We ran HSE06 on BeGaAsTe [P3m1, #156] and found that its calculated least direct gap is 1.54 eV.
We ran r2SCAN on Tl2MgO4 [P4122] and found that its calculated least direct gap is 0.29 eV.
We ran HSE06 on La2O2Te [I4/mmm] and found that its calculated least direct gap is 3.08 eV.
We ran HSE06 on vanadinite (Pb5V3O12Cl) and found that its calculated least direct gap is 3.98 eV. When it is measured, the band gap is 2.99 eV (powder, diffuse reflectance).
We ran HSE06 on Cu2TiO3 [P21/m, #11] and found that its calculated least direct gap is 2.53 eV and its density is 4.79 g/cm³.
We ran HSE06 on LiAgO2 [I4122, #98] and found that its calculated least direct gap is 2.47 eV.
When K2NiPdF6 [P4/mmm, #123] is calculated with r2SCAN+U, the calculated least direct gap is 2.02 eV.
When TlSrIO6 [P-6c2] is calculated with HSE06, the calculated least direct gap is 3.25 eV.
When WMoCl6 [P312, #149] is calculated with r2SCAN+U+rVV10, the calculated least direct gap is 3.46 eV.
We ran HSEsol on lithium borofluoride [I-42m, #121] and found that its calculated least direct gap is 11.25 eV, its density is 2.36 g/cm³ and its energy above competing phases is 37 meV/atom. In the lab, LiBF4 (P3121) shows a density of 1.967 g/cm³.
We ran HSE06 on BaLu3ZrN5 [P21/m, #11] and found that its calculated least direct gap is 0.61 eV.
We ran r2SCAN on dipotassium disilicate [Cm, #8] and found that its calculated least direct gap is 4.41 eV.
We ran r2SCAN+U on Mg2MnWO6 [Pc, #7] and found that its calculated least direct gap is 2.66 eV.
We ran HSE06 on CsCuHfS3 [Cmcm, #63] and found that its calculated least direct gap is 1.65 eV. Experiment gives it a band gap of 1.7 eV (powder, diffuse reflectance).
We ran r2SCAN0 on elpasolite K2LiScF6 and found that its calculated least direct gap is 10.86 eV, its density is 3.07 g/cm³ and its energy above competing phases is -17 meV/atom.
We ran r2SCAN+rVV10 on double perovskite Ba2NiMoO6 [Fm-3m, #225] and found that its calculated least direct gap is 2.27 eV.